Calculated properties

crystal; space group; case; functional; remark; result; experiment
Zr5TaC2N4; P-6m2; neutral N vacancy (6-fold site), 48-atom cell; PBEsol; -; electronic DOS in a window of about ±0.4 eV centered on the Fermi energy 0.268 states/eV per atom; -
TiRu4Si2Ge; Pmmm; -; LDA; -; average volume per atom 12.8 A^3/atom; -
M-type GdTaO4; -; Ir_Ta, 1 in every 4 substituted; DD-RSH-CAM; doubtful; "theoretical max. energy gap near EF 2.643 eV; theoretical ε(lowest unoccupied) − ε(highest occupied) 2.643 eV; net magnetic moment of the simulation cell (spin only) 26 Bohr magnetons; maximum spin magnetic moment on a single atom 6.926 Bohr magnetons"; -
Sr2SnO4; P42/ncm; P_O (site 1 of 3), 1 in every 16 substituted; HSE06; -; substitution energy E_sub 7.25 eV; -
Y12SiGeTe6Se4; C2/m; -; PET-MAD-S 1.6 (machine-learned potential); -; "polycrystalline transverse sound velocity 2.334 km s⁻¹; Debye temperature from elastic constants 258.4 K"; -
SrPtGa6; P4/mmm; Vac_Ga^0 (9-fold site), 32-atom cell, chemical potentials of the pure elements; r²SCAN; -; energy of formation 1.34 eV; -
PbGe2Se3; Cmcm; -; LDA; doubtful: it includes the strain energy of another functional's geometry; energy of mixing ΔE_mix (reference states: PbSe and GeSe, both in space group P63/mmc) 25.33 meV atom⁻¹; -
BaHfAs2O8; P-3; Bi_As, doped with 16.7% bismuth; HSE06; -; "unit-cell parameter a 5.492 Å; length of lattice vector c 7.588 Å; mean distance between the dopant and its 4 nearest neighbours 1.971 Å; change in average atomic volume 3.566 %"; -
Ni2GeO4; I41/amd; Bi_Ge, 1 in every 4 substituted; r²SCAN; doubtful: the moment doesn't fit the electron count, so bands are partly filled on this k-mesh; "net magnetic moment of the simulation cell (spin only) 15.12 Bohr magnetons; maximum spin magnetic moment on a single atom 1.633 Bohr magnetons"; -
CeIrAlH2; P63/mmc; Ce_Al^0, 30-atom simulation cell; HSE06; -; "electronic DOS in a window of about ±0.4 eV centered on the Fermi energy 0.356 states/eV per atom; degree of spin polarisation around EF 10.63 %; maximum spin magnetic moment on a single atom 0.938 Bohr magnetons"; -
Ru7CoAl8; Cmmm; Vac_Al^0 (next to 8 Ru), 32-atom cell, chemical potentials of the pure elements; vdW-DF-C09; doubtful: it includes the strain energy of another functional's geometry; energy of formation 4.63 eV; -
Zr2Ti3NbN6; Pmm2; neutral Zr vacancy (site 2 of 2), 48-atom cell; r2SCAN+D3(BJ)-ATM; -; electronic DOS in a window of about ±0.4 eV centered on the Fermi energy 0.386 states/eV per atom; -
Ta6VRu; I4/mmm; Ag substituting for Ru, 1 in 4; HSE06; -; substitution energy E_sub 2.95 eV; -
TiCoAs; Pnma; Nb substituting for Ti, 1 in 8; HSEsol; -; electronic DOS in a window of about ±0.4 eV centered on the Fermi energy 0.301 states/eV per atom; -
SrYBS4; P21/m; S_B^0, 28-atom simulation cell; r²SCAN; -; "average outward displacement of the defect's nearest neighbors 0.270 Å; displacement d_max of the most displaced host atom 0.387 Å"; -
AuHS; Aem2; -; vdW-DF3-opt2; -; average volume per atom 18.0 A^3/atom; -
LiVF6; C2/m; O_F (site 2 of 2), doped with 16.7% oxygen; HSE06; doubtful; theoretical max. energy gap near EF 2.834 eV; -
VOF; Pnma; (001) facet, t_film = 10.3 Å; LDA; doubtful: it includes the strain energy of another functional's geometry; surface energy γ 2.16 J m-2; -
RbZn2BO3Cl2; R32; -; HSE06; -; "theoretical max. energy gap near EF 5.538 eV; theoretical ε(lowest unoccupied) − ε(highest occupied) 5.538 eV"; optical gap 6.26 eV (UV absorption)
YCuAl; P-62m; Vac_Cu^0 (next to 3 Al and 6 Y), 27-atom cell, chemical potentials of the pure elements; PET-OMAD-S (machine-learned potential); -; energy of formation 0.80 eV; -
Hf2WGa2; P4/mbm; (100) facet, t_film = 6.9 Å; PBEsol; -; surface energy γ 2.39 J m-2; -
IrNi5; C2/m; -; PBEsol; -; separation of the closest pair of atoms 2.470 Å; -
CsRbNb2N4; F-43m; -; PET-OMAD-S (machine-learned potential); -; "Hill shear modulus 24.13 GPa; aggregate Young's modulus Y (VRH) 66.92 GPa; c11 117.0 GPa; c12 88.97 GPa; c44 34.74 GPa; frequency of the highest optical mode at Γ in the computed cell 1069 cm⁻¹"; -
terlinguaite (Hg2OCl); -; Vac_Hg^0 (5-fold site), 32-atom cell, chemical potentials of the pure elements; AM05; doubtful: it includes the strain energy of another functional's geometry; energy of formation 2.16 eV; -